Calculated properties

r²SCAN predicts that Er2Rh3SiH2 (space group Cm, no. 8) has an energy of formation of -0.8 eV/atom.
r²SCAN gives La3SnSe3 (space group C2, no. 5) a density of 6.42 g/cm³, an energy above competing phases of 21 meV/atom and a cohesive energy of 5.17 eV/atom.
In experiments on Mn2V2O7 (thortveitite type, C2/m), the density is 3.79 g/cm³ (pycnometry). r²SCAN predicts that Mn2V2O7 (space group C2/m, no. 12) has a density of 2.19 g/cm³, an energy above competing phases of 79 meV/atom and a cohesive energy of 5.59 eV/atom.
r2SCAN+U gives Na5Fe3O8 (space group P-1, no. 2) a density of 3.92 g/cm³.
r²SCAN gives Lu2C (space group R-3m, no. 166) a bulk modulus of 78 GPa.
r²SCAN gives Ti2CuN (space group P63/mmc, no. 194) a volume of 12 Å³/atom.
Experimentally, GeF2 (P212121) has a volume of 16.73 Å³/atom (diffraction). GGA-PBE gives GeF2 (space group Fm-3m, no. 225) a volume of 14 Å³/atom.
In experiments on MnO2 (P42/mnm), the band gap is 0.26 eV (powder). HSE predicts that MnO2 (space group I4/m) has a computed least direct gap of 3.12 eV.